DFT results

HSE12s run on Co₄CuAl₅ (P4/mmm, tetragonal), (1 0 1) surface plane, 11.1 Å thick film finished: calculated bandgap = 0.00 eV
SCAN+rVV10 run on zirconium monosulfide (ZrS) (P4/nmm, tetragonal), lithium dopant on a zirconium site (Li_Zr), 25% Li-doped finished: mean density of states in a window of roughly ±0.4 eV centred on EF = 0.436 states/eV per atom
rev-vdW-DF2 run on La₂Pd₄Ga₃Si (C222, orthorhombic), neutral gallium vacancy (V_Ga) (5-fold site), 30-atom supercell, referenced to the pure elements (remark: doubtful: it includes the strain energy of another functional's geometry) finished: energy of formation = 1.90 eV
MVS run on La₂BiTe (R3̄m, rhombohedral), (112̄0) surface plane, 9.2 Å thick film finished: mean density of states in a window of roughly ±0.2 eV centred on EF = 0.559 states/eV per atom
vdW-DF-cx run on La2NiPtSn (Pm) finished: mean density of states in a window of roughly ±0.4 eV centred on EF = 0.724 states/eV per atom
DFT (PBEsol) run on B19 TiPt (Pmma), (110) surface, 7.1 Å film finished: workfunction = 4.30 eV
r2SCAN meta-GGA run on Nb₂Rh₃Zn (P4/mmm, tetragonal), (1 1 0) surface plane, 8.1 Å thick film finished: surface energy σ = 2.30 J/m^2
r2SCAN meta-GGA run on MgCu₂In (P6₃/mmc, hexagonal), (112̄0) surface plane, 10.9 Å thick film finished: mean distance to the closest neighbouring atom = 2.576 Å, z_max − z_min of the slab's atomic positions = 9.251 Å, separation of the closest pair of atoms = 2.458 Å
rVV10 run on GeI2 (R-3m) finished: directionally averaged hole effective mass (harmonic mean) = 1.736 m_e
DFT (PBEsol) run on B2 ScZn (Pm3̄m, cubic) finished: mean atomic volume = 18.0 Å^3/atom; vs experiment: volume 18.80 Å³/atom (diffraction)
DFT (PBEsol) run on RbLiAg₂Br₄ (I222, orthorhombic), cadmium dopant on a silver site (Cd_Ag), 1 in every 8 substituted (remark: doubtful: the moment doesn't fit the electron count, so bands are partly filled on this k-mesh) finished: calculated largest Eg near the Fermi energy = 0.838 eV, calculated highest occupied to lowest unoccupied eigenvalue gap = 0.000 eV
WC run on delafossite copper indium oxide (R3̄m, rhombohedral), bismuth dopant on a copper site (Bi_Cu), 1 in every 7 substituted (remark: doubtful: it includes the strain energy of another functional's geometry) finished: ΔE_sub = 0.70 eV
DFT (PBEsol) run on η-trimanganese dinitride (remark: not the ground state) finished: net spin moment = 1.30 μB per atom
MACE-MPA-0 (machine-learned potential) run on AsSe₂, neutral selenium vacancy (V_Se) (next to 1 As) in a sheet, 30-atom supercell, Se-rich conditions finished: energy of formation = 1.06 eV
HSE06 hybrid DFT run on CdAl₄SbAs₂PSe (Pm, monoclinic) finished: calculated bandgap = 1.53 eV
HSE06 hybrid DFT run on ordered Sr₂.₅Ca₀.₅Zn₂ (P4/mmm, tetragonal) (remark: doubtful: it includes the strain energy of another functional's geometry) finished: formation energy per atom = -0.11 eV/atom